First-principles data

| Crystal | Space group | Case | Theory | Remark | Result | expt. |
|---|---|---|---|---|---|---|
| ZrTiO<sub>4</sub> (zirconium titanate) | Cm | vanadium replacing Ti (4-fold site), doped with 25% vanadium | PBEsol | doubtful | largest atomic spin magnetic moment 0.898 μ_B | - |
| GaSe | P-6m2 | - | PBE+D3(BJ) | - | formation energy from the elements -0.56 eV/atom | formation enthalpy -159 kJ/mol (298 K) |
| MgGe<sub>2</sub>O<sub>5</sub> | Cmcm | - | rigid-ion Morse (force field) | - | bulk modulus K 182 GPa | - |
| GaAl<sub>2</sub>P<sub>3</sub> | P3m1 | (11-20)-oriented surface, film 3.9 angstroms in thickness | PBE | - | ionization potential 5.92 eV | - |
| MnZn<sub>3</sub> | P6<sub>3</sub>/mmc | (0001)-oriented surface, film 6.5 angstroms in thickness | vdW-DF | - | magnetization M 0.95 μB/atom | - |
| W2MoS3Se3 | Cm | - | PBE+D3(BJ) | - | formation energy from the elements -0.78 eV/atom | - |
| GeSi2N4 | P21/m | - | LDA | doubtful: it includes the strain energy of another functional's geometry | formation energy from the elements -1.20 eV/atom | - |
| MoWTe<sub>4</sub> | C2/m | - | r2SCAN+rVV10 | - | mean atomic volume 25.7 Å³ per atom | - |
| 1T-titanium diselenide | - | 2D sheet, 2 monolayers | PBE | - | density of electronic states g(E) within roughly 0.2 eV on either side of the Fermi level 0.281 states/eV per atom | - |
| CdSn<sub>3</sub>O<sub>4</sub> | Amm2 | - | PBE+D3(BJ) | - | lattice parameter a 3.965 Å; b lattice parameter 7.501 Å; lattice parameter c 9.252 Å; ρ<sub>calc</sub> 6.428 g cm⁻³; average nearest-neighbor distance ⟨d<sub>NN</sub>⟩ 2.192 Å; mean spacing of neighbouring layers 4.626 Å | - |
| HfZrW<sub>2</sub>N<sub>4</sub>O<sub>4</sub> | P1 | - | PBEsol | doubtful | directional harmonic mean hole mass ⟨1/m<sub>h</sub>*⟩⁻¹ 1.370 m_0 | - |
| rutile TiO2 | P42/mnm | F substituting for O, 1 in 16 | PBE | doubtful | M<sub>tot</sub> per cell 0.000 μ_B; largest atomic spin magnetic moment 0.000 μ_B | - |
| Fe<sub>4</sub>Pt<sub>5</sub>Ni<sub>7</sub> | Cmm2 | - | PBEsol | - | formation energy from the elements -0.14 eV/atom | - |
| MgAg<sub>2</sub> | - | film, in (001) orientation,, ~10 Å thick ({0001} of the parent hexagonal lattice), outermost Ag replaced by Al | r2SCAN+D3(BJ) | - | calculated VBM–CBM gap 0.00 eV | - |
| PbBr<sub>2</sub> (lead bromide) | P3m1 | neutral vacancy on the Br sublattice (VBr) (site 2 of 6), 36-site supercell | r2SCAN+rVV10 | - | M<sub>tot</sub> per cell 1 μ_B; largest atomic spin magnetic moment 0.105 μ_B | - |
| TiSnSSe<sub>3</sub> | Pm | 2D sheet, 3 monolayers | PBE+D3(BJ) | - | electron work function 5.70 eV | - |
| NbSe<sub>2</sub> (niobium diselenide) | P6<sub>3</sub>/mmc | 2D sheet, 2 monolayers | optB88-vdW | - | energy of cleavage 0.44 J m-2 | - |
| PtNiGa<sub>2</sub> | P4/mmm | (110)-oriented surface, film 6.4 angstroms in thickness | LDA | doubtful | density of electronic states g(E) within roughly 0.2 eV on either side of the Fermi level 0.561 states/eV per atom | - |
| Y<sub>2</sub>O<sub>2</sub>Se (yttrium oxyselenide) | I4/mmm | - | PBEsol | - | directional harmonic mean hole mass ⟨1/m<sub>h</sub>*⟩⁻¹ 0.537 m_0; highest zone-center phonon frequency of the computed cell 624.5 cm-1 | - |
| Co (cobalt) | Fm-3m | (001)-oriented surface, film 15.6 angstroms in thickness | PBEsol | - | magnetization M 1.64 μB/atom | - |
| Au3Cu | Pm-3m | (111) surface, 4.6 Å film | PBE | - | calculated VBM–CBM gap 0.00 eV | bulk Au3Cu (ordered L1_2, Pm-3m): band gap 0 eV (metallic, no gap) |
| 3C-silicon carbide | F-43m | (110)-oriented surface, H-passivated thin film, t = 7.7 Å | HSE06@PBE | - | calculated VBM–CBM gap 3.04 eV | bulk SiC (3C, F-43m): band gap 2.2 eV (bulk) |
| In<sub>6</sub>Te<sub>3</sub>Se<sub>2</sub>S | - | 2D sheet | PBE0@PBE | - | calculated VBM–CBM gap 2.69 eV | - |
| LiGe<sub>2</sub>N<sub>3</sub> | Cmc2<sub>1</sub> | (110)-oriented surface, film 14.3 angstroms in thickness | LDA | doubtful: it includes the strain energy of another functional's geometry | specific surface energy 1.69 J m-2 | - |
| monoclinic NaOH | P21/m | (010) surface, 8.4 Å film | HSE06@PBE | - | electron affinity (EA) 1.34 eV | - |
| AuCu3-type LuGa<sub>3</sub> | - | Ta replacing Lu (TaLu), doped with 12.5% tantalum | rSCAN | doubtful: the k-mesh, or the interpolation on it, may be too coarse | density of electronic states g(E) within roughly 0.4 eV on either side of the Fermi level 0.280 states/eV per atom | - |
| ZnGeN<sub>2</sub> (zinc germanium nitride) | R3m | (11-20)-oriented surface, film 4.8 angstroms in thickness | PBE | - | electron affinity (EA) 5.01 eV | - |
| ε-Au<sub>3</sub>In | - | - | PBEsol | - | mean atomic volume 17.8 Å³ per atom | volume 17.98 Å³/atom (diffraction) |
| WMoGe<sub>2</sub>Si<sub>2</sub> | P1 | - | AM05 | - | density of electronic states g(E) within roughly 0.4 eV on either side of the Fermi level 0.177 states/eV per atom | - |
| Nb<sub>4</sub>C<sub>2</sub>PS | P-6m2 | neutral vacancy on the C sublattice (VC), in-plane strain: +2.4% biaxial, plane: (0001), cell size: 32 atoms, μ<sub>i</sub> = μ<sub>i</sub>(pure element) | LDA | doubtful: it includes the strain energy of another functional's geometry | defect formation energy 1.74 eV | - |
| SnGeSi<sub>2</sub>O<sub>8</sub> | Immm | - | r2SCAN | - | formation energy from the elements -2.29 eV/atom | - |
| wurtzite AlAs | P63mc | (10-10) surface, 10.5 Å film | PET-MAD-S 1.6 (machine-learned potential) | - | specific surface energy 0.75 J m-2 | - |